Computed values

We ran revPBE0 on Al2AsInPSb (C2, no. 5) and found that its volume per atom is 26.0 Å³ per atom.

When Ca2Se4TeZn3 (R3m, no. 160) is calculated with M06-SX, the calculated minimum direct band gap is 1.480 eV.

We ran PBEsol on AlAsHRb (P3m1, no. 156) and found that its conduction-band effective mass is 0.17 m0.

When Cu2GeTe3 (Imm2, no. 44) (-2.25% uniaxial strain along [001]) is calculated with r2SCAN-L, the mean density of states in a window of roughly ±0.2 eV centred on E_F is 0.181 states/eV per atom.

When ScVB4 (Immm) is calculated with r2SCAN, the calculated electronic band gap is 0.00 eV.

We ran LDA on Ni3Ti2 (C2/m, no. 12) (on the lattice of Ti2Au3) and found that its mean density of states in a window of roughly ±0.2 eV centred on E_F is 1.049 states/eV per atom.

We ran PBEsol on HgW8 (I4/mmm, no. 139) and found that its mean density of states in a window of roughly ±0.2 eV centred on E_F is 0.759 states/eV per atom, its Hill-averaged shear modulus G_H is 86.47 GPa, its Young's modulus (Voigt–Reuss–Hill average) is 235.1 GPa, its C11 is 331.4 GPa, its C12 is 279.3 GPa and its C13 is 207.1 GPa.

When GeS2Sr (R-3m, no. 166) is calculated with GLLB-SC, the conduction-band effective mass is 0.34 m0.

We ran HSE06 on Ta5W3 (P4/mmm) and found that its E_form is -0.08 eV/atom.

When Hf3MgN (Pm-3m, no. 221) is calculated with r2SCAN, the E_form is -0.74 eV/atom.

When Al3CuGaInO8 (R3m, no. 160) (-1.5% biaxial strain in the (0001) plane) is calculated with HSE06, the volume per atom is 9.9 Å³ per atom.

When As2Ca2Sr (P-3m1, no. 164) (+2.4% biaxial strain in the (0001) plane) is calculated with r2SCAN, the lowest Γ-point phonon frequency excluding acoustic modes (imaginary reported as negative) is 97.07 cm^-1, the average high-frequency dielectric constant is 6.550, the directionally averaged long-wavelength refractive index is 2.559 and the birefringence Δn (n_e − n_o) is 0.090.

We ran LDA on La4Se3SCl4 (Pm) (-1.2% biaxial strain in the (001) plane) and found that its calculated electronic band gap is 1.22 eV.

When InGaAl3P5 (Imm2) (-1% biaxial strain in the (001) plane) is calculated with GFN1-xTB (tight binding), the energy difference ΔE with respect to the unstrained lattice is 1.368 meV per atom and the mean in-plane stress σ_∥ (positive = tensile) is -0.982 GPa.

We ran r2SCAN on beta-GaN (-3% biaxial strain in the (110) plane, other dimensions held) and found that its calculated minimum direct band gap is 2.415 eV. When unstrained GaN (zincblende, F-43m) is measured, the band gap is 3.3 eV (0 K, direct).

We ran HSE06 on Ba2O6ScTa (I4/mmm, no. 139) (on the lattice of Ba2YTaO6) and found that its calculated electronic band gap is 4.50 eV. Experimentally, unstrained Ba2O6ScTa (Fm-3m) has a band gap of 4.66 eV (powder, diffuse reflectance).